First-principles data

At the TPSS level, Al₃AsB₃N₅ (P3m1, no. 156) shows a density of states within about 0.4 eV of the Fermi energy of 0.161 states/eV per atom.
At the DFT-PBEsol level, LaNiO₄Sc (I4mm, no. 107) (at 6 GPa) shows a magnetization M of 0.05 μ_B/atom.
According to GFN1-xTB (tight binding), WMoSSe3 (Pmn21) (-1% biaxial strain in the (010) plane) has an effective mass of electrons of 0.88 mₑ.
At the DFT-PBE level, BaCaCu₂O₄ (Amm2, no. 38) (at 4 GPa) shows a V/N of 14.6 Å³ per atom.
At the DFT-PBEsol level, an atomically thin sheet of yttrium(III) chloride shows an ionization potential of 8.34 eV.
At the GW (G₀W₀@PBE) level, titania-II (Pbcn, no. 60) shows a calculated band gap Eg of 3.97 eV. In the lab, TiO2 (Pbcn) shows an optical gap of 3.18 eV (nanostructure, roughly, taken as an indirect gap, at an unstated temperature, by EELS and diffuse reflectance, on a nanocrystalline powder).
At the SevenNet-0 (machine-learned potential) level, Al2AsSb (R3m) (+2% uniaxial strain along [11-20]) shows a V/N of 26.8 Å³ per atom.
At the DFT-PBEsol level, AlHf₂KO₆ (P4/mmm, no. 123) (remark: without LO-TO splitting) shows a highest optical phonon frequency at Γ of 925 1/cm.